Simulation summary

Within WC, MnFe2 [P-3m1] (+0.75% biaxial strain in the (0001) plane) is found to have a computed bandgap of 0.0 eV. Within GGA-PBE, Ba3CdF8 [Pm-3m] is found to have an electron effective mass of 0.59 m0. AuCuInBi [P3m1] was studied in GGA-PBEsol (remark: doubtful), where its mean Fermi velocity ⟨vF⟩ equals 10.48 10⁵ m/s. Within GGA-PBE, Cs2LiVO4 [Cmc21] ((001) plane strained biaxially by +2%) is found to have a V/N of 20 Å3/atom. When unstrained Cs2LiVO4 (Cmc21) is measured, the volume is 19.02 Å³/atom (diffraction). TiGeO4 [Cmmm] was studied in B3LYP, where its computed bandgap equals 3.1 eV. galena (lead monosulfide) was studied in PET-OMat-S (machine-learned potential), where its bulk modulus B0 equals 49 GPa. In experiments on it, the bulk modulus is 58.6 GPa (295 K, Voigt-Reuss-Hill average of measured elastic constants). Within LDA (VWN), IrTi [Pm-3m] (remark: doubtful) is found to have a mean Fermi velocity ⟨vF⟩ of 2.857 10⁵ m/s. tin monocarbide [Fm-3m] was studied in GGA-PBE, where its elastic tensor component C44 equals 111.9 GPa, its VRH Poisson's ratio equals 0.204, its polycrystalline P-wave velocity equals 5.810 km/s, its transverse acoustic velocity vT in polycrystalline form equals 3.542 km/s and its elastic Debye temperature θD equals 485.3 K.